DFT results

| crystal | symmetry | system | theory | remark | result | experimental value |
|---|---|---|---|---|---|---|
| Sr₃YZn₄ | #123 | - | r2SCAN | - | imaginary dielectric function ε2 (interband only) at 0.5 eV 94; imaginary dielectric function ε2 (interband only) at 0.75 eV 54; imaginary dielectric function ε2 (interband only) at 1 eV 22; imaginary dielectric function ε2 (interband only) at 1.25 eV 16; imaginary dielectric function ε2 (interband only) at 1.5 eV 13; imaginary dielectric function ε2 (interband only) at 2 eV 11 | - |
| Cu5Au4Zn | C2/m | - | r2SCAN | - | bare plasma frequency ωpl 7.63 eV; rms electron group velocity at EF 10.5 ×10⁵ m/s; resistivity–mean free path product (ρλ) 9.23 ×10⁻¹⁶ Ω m²; ωp,min 7.22 eV; plasma frequency along the direction where it is highest 8.00 eV; resistivity–mean free path product along the best axis 8.73 ×10⁻¹⁶ Ω m² | - |
| SrCuP₂ | #42 | - | r2SCAN | - | absorptive part ε2 of the interband dielectric function averaged from 800 to 2500 nm 12 | - |
| BaPtIn₄ | #51 | - | r2SCAN | - | bare plasma frequency ωpl 3.64 eV; rms electron group velocity at EF 6.95 ×10⁵ m/s; resistivity–mean free path product (ρλ) 27.2 ×10⁻¹⁶ Ω m²; ωp,min 3.36 eV; plasma frequency along the direction where it is highest 3.86 eV; resistivity–mean free path product along the best axis 25.4 ×10⁻¹⁶ Ω m² | - |
| UCuAsN | #129 | - | r2SCAN | - | Fermi-level DOS projected onto U 6d orbitals (per eV per U atom) 0.070; Fermi-level DOS projected onto U 5f orbitals (per eV per U atom) 1.27; Fermi-level DOS projected onto Cu 3d orbitals (per eV per Cu atom) 0.055; Fermi-level DOS projected onto As 4s orbitals (per eV per As atom) 0.011; Fermi-level DOS projected onto As 4p orbitals (per eV per As atom) 0.13; Fermi-level DOS projected onto N 2p orbitals (per eV per N atom) 0.014 | - |
| NbPt₇ | #12 | - | r2SCAN | - | imaginary dielectric function ε2 (interband only) at 3 eV 19; imaginary dielectric function ε2 (interband only) at 5 eV 6.7 | - |
| Ti6ON | P-31c | - | r2SCAN | - | CIE 1976 lightness 77; a* (CIELAB colour) 2; CIELAB b* 1; metric chroma C*ab 2 | - |
| CoPO4 | P21 | - | r2SCAN+U | - | m*h,b 3.8 m₀; hole mass mh at 2 degrees from [101] 7.9 m₀; hole mass mh at 2 degrees from [101̄] 42 m₀ | - |
| Rb₂SiH₄ | #11 | - | r2SCAN | - | effective mass of electrons at an angle of 12° to [101̄] 0.62 m₀; electron effective mass along b 0.65 m₀; effective mass of electrons at an angle of 4° to [101] 1.6 m₀ | - |
| ZnNiP4O12 | C2/c | - | r2SCAN+U | - | K0 72 GPa | - |
| W₅Ir₆Pt | #71 | - | r2SCAN | - | spectral width of the hyperbolic regime 0.00 eV; absorptive part ε2 of the interband dielectric function averaged from 800 to 2500 nm 69 | - |
| La₃Ni₂IrZn₃ | #189 | 193Ir Mössbauer parameters | r2SCAN | - | Ir Mössbauer shift δ (w.r.t. Ir metal) 1.12 mm/s | - |
| Cs2LaCuCl6 | Fm-3m | - | r2SCAN + SOC | - | spin splitting ΔEVB 0.00 meV; linear-in-k valence-band spin-splitting parameter 0.00 eV Å; CB spin splitting 0.00 meV; spin-splitting coefficient αCB 0.00 eV Å | - |
| Rb₃HPo | #221 | - | r2SCAN+rVV10 shifted to the HSE06 gap | - | E_onset (direct absorption, α = 10/μm) 3.44 eV; absorption coefficient at 589 nm from direct transitions 0.00 per μm; η_max of an ideal 0.5 μm thick solar cell (direct transitions only) 5.4 % | - |
| RaHg2F8 | I422 | - | r2SCAN | - | DOS effective mass md* of the conduction band 36 m₀; effective conduction band density of states (300 K) 5.3e+21 cm⁻³; energy of the next same-spin conduction band above the lowest conduction band 0.00 eV; effective hole mass for density of states calculations 23 m₀; valence band effective density of states Nv at 300 K 2.8e+21 cm⁻³; energy offset ΔE to the next same-spin valence band 0.00 eV | - |
| Sr₂SnO₂S₂ | #12 | - | r2SCAN | - | ΔHf -2.14 eV per atom | - |
| Na₂Tl₂PtO₆ | #12 | - | r2SCAN | - | dNN(Pt–O) 2.01 Å; dNN(Tl–O) 2.28 Å; dNN(Na–O) 2.37 Å | - |
| La₂FeGeO₆ | #2 | - | r2SCAN+U | - | avg. spin mag. moment per Fe (own + induced) 4 Bohr magnetons | - |
| PmPo | #225 | - | r2SCAN+rVV10 | - | mean atomic volume 33.3 Å³ per atom | volume = 32.16 Å³/atom (diffraction) |
| K4Cu3O6 | C2/m | - | r2SCAN | - | mean atomic volume 16.4 Å³ per atom | - |
| EuSbO₂Br | #63 | - | r2SCAN | - | magnitude of the Eu spin magnetic moment with spin-orbit coupling 6.73 Bohr magnetons; total spin magnetic moment with spin-orbit coupling 6.98 μB per formula unit | - |
| C₇H₅O₂I | #4 | - | r2SCAN+rVV10 | - | number of electrons in occupied 2p states per C atom 2.7; centre of gravity of the occupied C 2p states with respect to the top of the valence band -5.47 eV; number of electrons in occupied 1s states per H atom 0.6; centre of gravity of the occupied H 1s states with respect to the top of the valence band -6.17 eV; number of electrons in occupied 2p states per O atom 4.6; centre of gravity of the occupied O 2p states with respect to the top of the valence band -4.14 eV | - |
| K₂NdErTe₄ | #10 | - | r2SCAN+rVV10 | - | mean atomic volume 35.6 Å³ per atom | - |
| Zr₅Sn₂C₃ | #166 | - | r2SCAN | metallic, and in good metals electrons carry most of the heat | Pugh's ratio B/G 1.48; compressional wave velocity 6.33 km/s; speed of sound (transverse waves) 3.78 km/s; average sound velocity 4.18 km/s; θD 483 K; minimum lattice thermal conductivity 1.2 W/(m·K) | - |